First-principles data

Within LAK, Ag<sub>5</sub>Sn (space group Cmmm, #65) is found to have a volume of 20.3 Å³/atom. Mg<sub>2</sub>ScN (space group R-3m, #166) was studied in r2SCAN+D3(BJ), where its volume equals 17.2 Å³/atom. Sr<sub>2</sub>FeCuO<sub>4</sub> (space group Amm2, #38) (superlattice period 1 + 1) was studied in DFT (r2SCAN), where its density equals 5.118 g/cm³, its mean distance to the nearest neighbour equals 2.066 Å, its lattice constant a equals 3.943 Å, its lattice constant b equals 3.604 Å, its lattice constant c equals 16.38 Å and its mean distance from Cu to its 4 nearest neighbours equals 1.970 Å. Within DFT (r2SCAN), WPd<sub>2</sub>Au (space group R-3m, #166) is found to have an energy of formation of 0.00 eV/atom. Cu2ScLaCa2Se6 (space group Pm) (superlattice period 1 + 1) was studied in hybrid DFT (HSE06), where its density equals 4.949 g/cm³, its mean distance to the nearest neighbour equals 2.678 Å, its lattice constant a equals 8.333 Å, its lattice constant b equals 4.005 Å, its lattice constant c equals 8.896 Å and its β of the conventional cell equals 102.2 °. Within DFT (r2SCAN), Zr<sub>4</sub>MnFeZn<sub>2</sub> (space group Pmma, #51) (superlattice period 2 + 2) is found to have an energy of formation of -0.14 eV/atom. Within DFT (r2SCAN), ZrIn<sub>3</sub> (space group I4/mmm, #139) is found to have a density of states within about 0.4 eV of the Fermi level of 0.284 states/eV per atom. Within AM05, LiNaTa2Se6 (space group Amm2) (remark: doubtful: it includes the strain energy of another functional's geometry) is found to have an energy of formation of -0.63 eV/atom. An isolated sheet of SiP (parallel bilayer, P-on-Si stacking) was studied in PET-OMat-S+D3(BJ) (machine-learned potential), where its binding energy of the two layers equals 0.390 J/m². Ir<sub>3</sub>NiAu (space group P2/m, #10) (superlattice period 1 + 1) was studied in DFT (r2SCAN), where its mean distance from Ni to its 12 nearest neighbours equals 2.726 Å and its mean distance from Au to its 12 nearest neighbours equals 2.735 Å. LiAuS (space group Cmcm, #63) was studied in DFT (r2SCAN), where its hole mass (harmonic mean over directions) equals 0.488 m_e. Zr2InGa (space group Cmmm) was studied in PBEsol+SOC, where its density of states within about 0.4 eV of the Fermi level equals 0.683 states/eV per atom. Within DFT-PBEsol, CsSbS2 (space group R3m) is found to have a hole mass (harmonic mean over directions) of 1.386 m_e. Within rev-vdW-DF2, Bi<sub>2</sub>Se<sub>2</sub>ICl (space group P3m1, #156) (superlattice period 2 + 2) is found to have a shear modulus (Hill average) of 12.20 GPa, a Young's modulus (Hill average) of 31.03 GPa and a Poisson's ratio (Hill average) of 0.272. Within DFT (r2SCAN), L21 FeCo<sub>2</sub>Ge is found to have a bulk modulus of 211 GPa. Within DFT-PBEsol, FeCoSi (space group Pnma, #62) is found to have a density of 7.251 g/cm³, a mean distance to the nearest neighbour of 2.268 Å, a lattice constant a of 5.395 Å, a lattice constant b of 3.612 Å, a lattice constant c of 6.716 Å and a mean distance from Fe to its 15 nearest neighbours of 2.660 Å. Measurements on it find a = 4.942, b = 3.776, c = 7.172 Å (powder, Guinier X-ray diffraction, on the paper's own axes). Co<sub>2</sub>AlGaGe<sub>2</sub> (space group P2<sub>1</sub>/c, #14) (superlattice period 2 + 2) was studied in PET-OMat-S (machine-learned potential), where its shear modulus (Hill average) equals 58.50 GPa, its Young's modulus (Hill average) equals 150.0 GPa, its Poisson's ratio (Hill average) equals 0.282, its longitudinal speed of sound in a polycrystal equals 5.349 km/s, its transverse speed of sound in a polycrystal equals 2.947 km/s and its elastic Debye temperature equals 398.4 K. BaAgS<sub>2</sub> (space group Cmcm, #63) was studied in DFT (r2SCAN), where its density equals 4.839 g/cm³, its mean distance to the nearest neighbour equals 2.695 Å, its lattice constant a equals 6.884 Å, its lattice constant b equals 10.93 Å, its lattice constant c equals 5.644 Å and its mean distance from Ag to its 4 nearest neighbours equals 2.529 Å. Within WC, A15 Nb<sub>3</sub>Rh is found to have a density of states within about 0.4 eV of the Fermi level of 0.934 states/eV per atom. LaZnSi (space group I41md) was studied in DFT-PBEsol, where its theoretical band gap equals 0.00 eV. Sc<sub>4</sub>Mn<sub>4</sub>Si<sub>3</sub>Ge (space group Pm, #6) was studied in DFT-PBEsol, where its volume equals 15.0 Å³/atom. Within DFT-PBEsol, D022 NbAl<sub>3</sub> is found to have a volume of 15.7 Å³/atom. MgSnSe<sub>2</sub> (space group P4/mmm, #123) (superlattice period 1 + 1) was studied in DFT-PBEsol, where its theoretical band gap equals 0.00 eV. Within PET-OMAD-S (machine-learned potential), Ag<sub>4</sub>Au<sub>2</sub>InSn (space group P3m1, #156) (superlattice period 2 + 2) is found to have a volume of 18.5 Å³/atom. RbScSeS (space group Pm) (3 + 3 superlattice) was studied in DFT (r2SCAN) (remark: doubtful), where its mean electron mass equals 0.82 m_e. TaNiPt (space group Amm2) (1 + 1 superlattice) was studied in DFT-PBEsol, where its energy of formation equals -0.52 eV/atom. Within MACE-MPA-0 (machine-learned potential), Na<sub>4</sub>SiGeO<sub>6</sub> (space group Cm, #8) (superlattice period 1 + 1) is found to have a shear modulus (Hill average) of 30.72 GPa, a Young's modulus (Hill average) of 78.42 GPa, a highest zone-centre vibration of the computed cell of 950.8 cm⁻¹, a Poisson's ratio (Hill average) of 0.277, a longitudinal speed of sound in a polycrystal of 5.886 km/s and a transverse speed of sound in a polycrystal of 3.271 km/s. Ti<sub>3</sub>Si (space group Pmmn, #59) was studied in DFT (r2SCAN), where its reflectance at 589 nm equals 54.82 %, its refractive index at 589 nm equals 3.414, its extinction coefficient at 589 nm equals 3.277, its refractive index at 193 nm equals 1.773 and its extinction coefficient at 193 nm equals 2.163. MgTiO<sub>3</sub> (space group Cmcm, #63) was studied in SevenNet-0 (machine-learned potential), where its bulk modulus equals 156 GPa. In the lab, MgTiO3 (R-3) shows a bulk modulus of 161 GPa (single crystal, high-pressure single-crystal X-ray diffraction). BaSrRuNbO<sub>6</sub> (space group R-3m, #166) (superlattice period 2 + 2) was studied in DFT (r2SCAN), where its density of states within about 0.4 eV of the Fermi level equals 0.259 states/eV per atom, its spin polarisation near the Fermi level equals -84.95 % and its largest spin moment on one atom equals 0.902 μB. Within PET-MAD-S 1.6 (machine-learned potential), Cd<sub>2</sub>HfAlPd<sub>4</sub> (space group P4/nmm, #129) (superlattice period 2 + 2) is found to have a volume of 16.5 Å³/atom. Within DFT-PBEsol, FeCo<sub>2</sub>Ni<sub>2</sub>Pt (space group Amm2, #38) (superlattice period 1 + 1) is found to have a volume of 11.4 Å³/atom.